optB88-vdW run on MoPt2 (Immm), -1% biaxial strain in the (010) plane finished: DOS within ~0.2 eV of E_F = 0.621 states/eV per atom, average band velocity magnitude at E_F = 5.374 10⁵ m/s
AM05 run on Ni3AgCu2Al2 (Pmmm) finished: DOS within ~0.2 eV of E_F = 0.371 states/eV per atom
BEEF-vdW run on ordered LaCd₀.₅Zn₀.₅AsO (P-4m2, tetragonal) finished: volume per atom = 21 Å³/atom
PET-OMat-S (machine-learned potential) run on HfTaSiGe (P2₁/m, monoclinic) finished: K_0 = 147 GPa
SevenNet-l3i5 (machine-learned potential) run on ordered Hf₀.₂₅Zr₀.₂₅Ti₀.₅Si₂ (Pm, monoclinic), -0.8% biaxial strain in the (100) plane finished: E(ε) − E(0) = 1.151 meV/atom, half-trace of the in-plane stress tensor (compression negative) = -1.495 GPa
DFT-PBEsol run on CsCl-type AgLa finished: average band velocity magnitude at E_F = 4.718 10⁵ m/s, modulus of rigidity (Hill average) = 11.91 GPa, Young's modulus (Voigt–Reuss–Hill average) = 33.41 GPa, C11 = 62.34 GPa, C12 = 54.87 GPa, C44 = 24.54 GPa [experiment: C11 = 60.3 GPa (270 K, elastic constant measurement), C12 = 43.2 GPa (270 K, elastic constant measurement), C44 = 20.9 GPa (270 K, elastic constant measurement)]
DFT (r2SCAN) run on Ti4GaSn (P-6m2), -0.5% biaxial strain in the (0001) plane finished: volume per atom = 17 Å³/atom
DFT (r2SCAN) run on Co₂MnGa (Pm-3m, cubic) finished: formation energy per atom = -0.2 eV/atom [experiment: Co2MnGa (Fm-3m): formation enthalpy = -120 kJ/mol (powder, 298 K, high-temperature direct synthesis calorimetry)]
SCAN run on NbW₄CrN₆ (P-6m2, hexagonal), spins ferromagnetic finished: net magnetic moment μ = 0.0 μB/atom
HSE06+D3 run on Zr2TiS3Se3 (R3), -0.5% uniaxial strain along [11-20] finished: volume per atom = 23 Å³/atom
DFT (r2SCAN) run on V₃Ni (Pm-3n, cubic), -3% uniaxial strain along [111] finished: lattice constant a = 4.627 angstrom, mass per unit volume = 7.098 g/cc, nearest-neighbor distance averaged over all atoms = 2.375 angstrom, min. Ni–1NN distance = 2.561 angstrom, distance from Ni to its farthest first-shell neighbor = 2.612 angstrom, average transverse strain = 1.028 % [experiment: unstrained V3Ni (Cr3Si type (A15), Pm-3n): a = 4.712 Å]
r2SCAN-L run on SrZnTi₂N₄ (P4mm, tetragonal) (remark: doubtful: the gap is so narrow that the bands may be inverted) finished: effective mass of electrons = 0.46 mₑ